DFT results

## TiTa<sub>2</sub>Co<sub>2</sub>CuInSn<sub>2</sub> (Imm2), (100) slab, without spin polarization
r2SCAN results
surface energy: 2.17 J/m²

## Tb<sub>2</sub>Tc<sub>3</sub>Ga (P6<sub>3</sub>/mmc), (0001) slab
RPBE results
remark: on (0001), nearest to Tc
barrier to splitting gaseous N2 in RPBE: 0.20 eV
barrier to splitting adsorbed N2 in RPBE: 0.48 eV
energy of N2's fragments side by side in RPBE: -1.07 eV

## Mo<sub>3</sub>O<sub>8</sub> (C2/m)
r²SCAN+U results
largest atomic moment: 1.03 μB
magnetisation: 0.00 T
lead of parallel spins over the best other order: -23 meV per magnetic atom

## Mn(SCN)<sub>2</sub> (C2/m)
r²SCAN+rVV10 results
shear modulus: 11 GPa
Young's modulus: 29 GPa

## NiZnAs (P-42m)
r2SCAN results
volume: 14.6 Å³ per atom

## K2SeS4 (C2)
HSE06+D3 results
magnetic moment: 0.00 μB per atom

## PbO (Ibam)
r2SCAN results
volume: 20.6 Å³ per atom
experimental value: PbO (P4/nmm): volume = 19.68 Å³/atom (77 K, diffraction)

## Li<sub>2</sub>Ca<sub>2</sub>MgSn<sub>2</sub>Te<sub>6</sub> (R3m), H<sub>i</sub> defect
r²SCAN+rVV10, against HSE06's band edges results
defect's deepest level, from the nearer band edge: 0.34 eV
defect's donor level, below the conduction-band bottom: 0.88 eV
defect's acceptor level, above the valence-band top: 0.34 eV
formation energy of interstitial H⁺ at the valence-band top: 1.32 eV

## Hf8ON2 (C2/m), (11-1) surface
r2SCAN results
surface energy: 2.23 J/m²

## AlGeTaO6(021) (Pbcn)
r2SCAN results
surface energy: 1.26 J/m²

## Mg3As2 (Ia-3)
HSE06 results
calculated band gap: 2.04 eV
experimental value: band gap = 2.6 eV (cubic)

## ordered K<sub>0.5</sub>Na<sub>0.5</sub>SbF<sub>5</sub> (P1)
r²SCAN+rVV10 results
density: 3.72 g/cm³
energy above competing phases: 39 meV/atom
cohesive energy: 3.91 eV/atom

## Th<sub>2</sub>CoGe<sub>2</sub> (C2/m)
r2SCAN results
mean energy of a set of vacancies: 2.05 eV

## Co<sub>2</sub>GaBi (P4/nmm), without spin polarization
r2SCAN results
density: 9.48 g/cm³
cohesive energy: 3.45 eV/atom
states at Fermi level: 0.55 per eV per atom

## double perovskite LiLa<sub>2</sub>TaO<sub>6</sub>, (100) slab
r2SCAN results
surface energy: 0.97 J/m²

## Zn<sub>2</sub>FeRu(P<sub>2</sub>O<sub>7</sub>)<sub>2</sub> (P-1)
r²SCAN+rVV10 results
density: 4.37 g/cm³
energy above competing phases: 74 meV/atom
cohesive energy: 5.17 eV/atom

## PdAu<sub>3</sub>Re<sub>4</sub>N<sub>8</sub> (P6<sub>3</sub>/mmc)
PBEsol results
density: 14.17 g/cm³
energy above competing phases: -35 meV/atom
states at Fermi level: 0.19 per eV per atom

## Ni<sub>4</sub>Ga<sub>3</sub>Te (R3m), (0001) slab, without spin polarization
r2SCAN results
surface energy: 0.26 J/m²

## Nb<sub>15</sub>TcC<sub>16</sub> (Im-3m)
r²SCAN, harmonic results
lowest optical phonon at Γ (negative if imaginary) by r2SCAN: 59 cm⁻¹
highest phonon at Γ without the LO shift by r2SCAN: 642 cm⁻¹
lowest phonon among the waves that double the cell (negative if imaginary) by r2SCAN: -78 cm⁻¹
most imaginary phonon (negative, or 0 if there is none) by r2SCAN: -78 cm⁻¹
top of the phonon spectrum by r2SCAN: 664 cm⁻¹

## Mg(OH)F (Pnma)
r2SCAN results
hole self-trapping energy: 1.00 eV
depth of the self-trapped hole's level: 2.84 eV

## CsMgScS<sub>3</sub> (Cmcm)
HSE06 results
calculated least direct gap: 3.54 eV
calculated band gap with spin-orbit coupling: 3.28 eV

## Cu<sub>2</sub>BeSiTe<sub>4</sub> (I-42m), H<sub>i</sub> defect
the study of a defect (r²SCAN, against HSE06's band edges) results
defect's formation energy in mid-gap, under the growth that favours it: 1.59 eV

## SrSn<sub>3</sub>F<sub>12</sub> (P-1)
r2SCAN results
calculated least direct gap: 4.25 eV

## Cu<sub>2</sub>CdGeTe<sub>2</sub>Se<sub>2</sub> (C2)
r²SCAN+rVV10 results
shear modulus: 23 GPa
Young's modulus: 62 GPa